rhombohedral Sc₃In₂N₅ (#166) (-1% [0001] uniaxial strain) was studied in PBEsol, where its average volume per atom equals 12 Å^3/atom. Within MACE-MPA-0 (machine-learned potential), rhombohedral Ag₂TaNbO₆ (#146) is found to have a bulk modulus of 124 GPa. Within PET-MAD-S 1.6 (machine-learned potential), a sheet of GeI2 is found to have a lowest zone-center optical phonon frequency (negative if imaginary) of 59.14 cm^-1. Within PBEsol, tetragonal LaCuOSe (#129) (-1% [100] uniaxial strain) is found to have a calculated E_g (direct) of 1.434 eV. Experiment gives unstrained LaCuOSe (P4/nmm) a band gap of 2.8 eV (powder, diffuse reflectance absorption edge). hexagonal In₂SeS (#187) was studied in r²SCAN+rVV10, where its average volume per atom equals 28 Å^3/atom. Within PBE, orthorhombic CuSn₄ (#68) (under biaxial strain of +1% in the (001) plane) is found to have a cell parameter a of 6.515 Å, a lattice parameter b of 12.02 Å, a c-axis lattice parameter of 6.342 Å, a D_calc of 7.202 g/cc, a mean nearest-neighbor separation of 2.799 Å and a d_min(Sn–first shell) of 2.799 Å. trigonal AgCuSn₂ (#156) was studied in r2SCAN (remark: doubtful), where its average Fermi velocity equals 9.659 10⁵ m/s. Within PBE0@PBE, In2O2ClBr (Pmm2) (+1.5% shear strain between [100] and [001]) is found to have a calculated band gap of 3.9 eV. CrHfF6 (Fm-3m) was studied in PBE, where its average volume per atom equals 17 Å^3/atom. rhombohedral Ba₃Au₂ (#148) (pressurized to 3 GPa) was studied in PBEsol, where its average volume per atom equals 32 Å^3/atom. Within PET-OMat-S (machine-learned potential), tetragonal Mg₂Co₃Ni₃C₂ (#115) is found to have an average volume per atom of 11 Å^3/atom. Within LDA, tetragonal HfTi₂O₆ (#139) is found to have an enthalpy of formation of -3.5 eV per atom. rhombohedral Ga₃B₂As₄Sb (#160) (under biaxial strain of +2% in the (0001) plane) was studied in PET-OMAD-S (machine-learned potential), where its total energy per atom referenced to zero strain equals 6.650 meV atom⁻¹ and its mean in-plane normal stress in the tension-positive convention equals 2.677 GPa. trigonal Mo₂SSeTe₂ (#156) was studied in PBE0 (remark: doubtful), where its calculated band gap equals 1.1 eV. Within r2SCAN, tetragonal ZrO₂ (#136) (at the lattice parameters of TiO₂) is found to have a calculated E_g (direct) of 4.628 eV. Experimentally, unstrained ZrO2 (monoclinic, P21/c) has a smallest direct gap of 5.3 eV (electron energy loss spectroscopy). Within PBE0@PBE, orthorhombic GaAl₄P₅ (#44) (-0.5% [010] uniaxial strain) is found to have a calculated E_g (direct) of 2.989 eV. Within PBEsol, rhombohedral CoCu₃ (#166) (under biaxial strain of -3% in the (112̄0) plane) is found to have an electronic DOS in a window of about ±0.2 eV centered on the Fermi energy of 0.666 states/eV per atom, an average Fermi velocity of 4.177 10⁵ m/s, a DOS spin polarization near E_F of -49.23 %, a highest spin moment of any atom of 1.477 μB, a total energy per atom referenced to zero strain of 19.85 meV atom⁻¹ and a mean in-plane normal stress in the tension-positive convention of -9.844 GPa. Within HSE06@PBE, monoclinic Ge₃SiO₈ (#10) (+2.4% (010) biaxial strain, out-of-plane dimension fixed) is found to have a calculated band gap of 3.5 eV. orthorhombic Ta₃NbO₁₀ (#38) (+1.6% (001) biaxial strain, out-of-plane dimension fixed) was studied in PBEsol, where its mean nearest-neighbor separation equals 1.879 Å, its d_min(Ta–first shell) equals 1.877 Å and its largest Ta–ligand distance in the first coordination shell equals 1.997 Å. trigonal MoSSe (#156) was studied in PET-OMAD-S+D3(BJ) (machine-learned potential), where its enthalpy of formation equals -0.9 eV per atom. tetragonal CdSc₂Te₄ (#82) was studied in PBE0, where its calculated E_g (direct) equals 3.299 eV. Within PET-OMAD-S (machine-learned potential), CO2 (C2221) is found to have a lowest zone-center optical phonon frequency (negative if imaginary) of -126.2 cm^-1. tetragonal Ba₂SrPbHf₄O₁₂ (#139) (-0.8% [100] uniaxial strain) was studied in PET-OMat-S (machine-learned potential), where its total energy per atom referenced to zero strain equals 0.665 meV atom⁻¹ and its uniaxial stress (tension positive) equals -1.855 GPa. Within PBEsol, C15 HfZn₂ (#227) is found to have an average volume per atom of 16 Å^3/atom. In the lab, it shows a volume of 16.34 Å³/atom (diffraction).